Calculated properties

formula	symmetry	case	functional	remark	result	expt.
Co3Cu4Ni	P4/mmm, no. 123	-	PBEsol	-	density of electronic states g(E) within roughly 0.2 eV on either side of the Fermi level 1.117 states/eV per atom; spin polarization P close to the Fermi level -64.89 %; largest local spin magnetic moment μ_spin 1.725 μB	-
In3GaPAs3	Pmm2	-2% biaxial strain in the (001) plane	PBEsol	-	V/N 26 Å^3/atom	-
wurtzite magnesium telluride	P63mc, no. 186	-1.2% biaxial strain in the (0001) plane	PBEsol	-	static dielectric constant κ 8	unstrained MgTe (β, wurtzite, P63mc): static permittivity = 6.1
beta-germanium nitride	P63/m, no. 176	-0.8% uniaxial strain along [0001]	MACE-MPA-0 (machine-learned potential)	-	V/N 13 Å^3/atom	-
ordered Mg0.75Cd0.25O	Pm-3m, no. 221	-	revPBE	-	V/N 11 Å^3/atom	-
CdI2-type iron(II) bromide	P-3m1, no. 164	+1% uniaxial strain along [11-20], other dimensions held	LDA	-	total magnetic moment per atom 1.3 μ_B/atom	unstrained FeBr2 (P-3m1): saturation moment per atom = 1.416 μB (in a saturating field, 4.2 K, magnetization above the metamagnetic transition at 3.15 T)
Ge4NbTi	Amm2, no. 38	-	PBE	-	formation energy from the elements -0.3 eV/atom	-
ordered Cd0.2Zn0.8S	I-4m2, no. 119	-	LDA	-	mh* (harmonic average over directions) 0.343 m0	-
CuNbO3	R-3c, no. 167	-	r2SCAN	-	theoretical minimum direct band gap 0.571 eV	CuNbO3 (C2/m): smallest direct gap = 2.09 eV (powder, diffuse reflectance)
indium (In)	Cmce, no. 64	-	r2SCAN	-	V/N 29 Å^3/atom	In (I4/mmm): volume = 25.49 Å³/atom (diffraction)
BaMn2Bi2	I4/mmm	on the lattice of BaMn2Sb2	revTPSS	-	largest local spin magnetic moment μ_spin 3.729 μB	unstrained BaMn2Bi2 (ThCr2Si2-type, I4/mmm): ordered moment = 3.83 μB (single crystal, for Mn, 4 K, single-crystal neutron diffraction)
CuMgZn	Imma, no. 74	+2.4% uniaxial strain along [100]	PBE	doubtful	elastic strain energy 3.671 meV/atom	-
vanadium disulfide (VS2)	Pa-3, no. 205	-2% biaxial strain in the (001) plane	CHGNet 0.3.0 (machine-learned potential)	-	V/N 16 Å^3/atom	-
ScIn2GaO6	R3	-1% uniaxial strain along [1-100]	LDA	doubtful	mh* (harmonic average over directions) 1.880 m0	-
Ni2Se2Tl	I4/mmm, no. 139	-	LDA	-	V/N 19 Å^3/atom	volume = 20.04 Å³/atom (diffraction)
LuNaSSe	I41md, no. 109	+1% uniaxial strain along [110]	PBE+D3	-	conduction-band effective mass 0.36 m0	-
AlBN2	P-4m2, no. 115	-	HSE06@PBE	-	theoretical minimum direct band gap 4.436 eV	-
ordered Si3.5Ge1.5C2	R3m, no. 160	at 6 GPa	rSCAN	-	density of electronic states g(E) within roughly 0.4 eV on either side of the Fermi level 0.224 states/eV per atom	-
Ba2CsI2P	P-6m2, no. 187	+1.12% shear strain between [0001] and [11-20]	GW (G₀W₀@PBEsol)	-	theoretical bandgap energy 2.0 eV	-
Hf5NbC6	C2/m	+2% biaxial strain in the (001) plane	r2SCAN	-	density of electronic states g(E) within roughly 0.4 eV on either side of the Fermi level 0.165 states/eV per atom; average in-plane stress (σxx + σyy)/2 (tensile > 0) 11.11 GPa	-
Co3Fe4Pd	Cmmm, no. 65	-	WC	-	density of electronic states g(E) within roughly 0.2 eV on either side of the Fermi level 0.996 states/eV per atom; spin polarization P close to the Fermi level -70.02 %; largest local spin magnetic moment μ_spin 2.831 μB	-
SnSi3C2Ge2	Pmm2	-	r2SCAN	-	density of electronic states g(E) within roughly 0.2 eV on either side of the Fermi level 0.251 states/eV per atom	-
Au3GaIn3Sb	R3m, no. 160	-	MACE-MPA-0 (machine-learned potential)	-	formation energy from the elements -0.1 eV/atom	-
AsGa2N	P3m1, no. 156	+1% uniaxial strain along [11-20]	MACE-MPA-0 (machine-learned potential)	-	elastic strain energy 0.373 meV/atom; σ_uniaxial (tensile > 0) 0.700 GPa	-